First-principles data

With DFT-LDA, we obtain for ZrSn2S2Se4 in P3m1 (-1.2% uniaxial strain along [0001]) a volume of 23.0 Å3/atom.

With PET-MAD-S 1.6+D3(BJ) (machine-learned potential), we obtain for rhombohedral AsBi₃Se₃Te₃ in R3m (remark: without LO-TO splitting) a highest Γ-point phonon frequency of 198 cm⁻¹.

With r²SCAN+SOC, we obtain for tetragonal barium antimonide Ba₂Sb in I4/mmm (remark: doubtful) a density of states within about 0.4 eV of the Fermi energy of 0.493 states/eV per atom.

Calculations on MgAgCu2 in P4/mmm with PET-OMat-S (machine-learned potential) yield a B_0 of 93 GPa.

With PET-OMat-S (machine-learned potential), we obtain for A15 triniobium germanide (+1.5% uniaxial strain along [001]) a volume of 17.4 Å3/atom. As measured, unstrained Nb3Ge (Pm-3n) has a volume of 17.25 Å³/atom (diffraction).

With HISS, we obtain for orthorhombic MgRuSn intermetallic in Pmmm (on the lattice of MgRuGa) a density of states within about 0.2 eV of the Fermi energy of 0.297 states/eV per atom and a Fermi velocity averaged over the Fermi surface of 9.624 10⁵ m/s.

With r²SCAN, we obtain for cubic silver thallium titanium sulfide Ag₃TlTiS₄ in P4̄3m a volume of 26.0 Å3/atom.

With PET-OMat-S (machine-learned potential), we obtain for rhombohedral ordered Sn₀.₄Ge₀.₆ in R3m a volume of 28.9 Å3/atom.

With r²SCAN, we obtain for Lu2Tl2SSe3 in P3m1 a frequency of the lowest Γ-point optical mode (negative values denote imaginary frequencies) of 30.43 cm⁻¹, a mean clamped-ion dielectric constant of 7.293, a long-wavelength index of refraction (isotropic average) of 2.700 and an optical birefringence (extraordinary minus ordinary) of 0.147.

Calculations on orthorhombic CMo₃NZr in Imm2 with r²SCAN yield a formation energy per atom of -0.42 eV atom⁻¹.

With GGA-PBEsol, we obtain for WTiSiN in Pmm2 a volume of 12.5 Å3/atom.

Calculations on SnSSe in P3m1 with DFT-LDA (remark: doubtful: it includes the strain energy of another functional's geometry) yield a formation energy per atom of -0.41 eV atom⁻¹.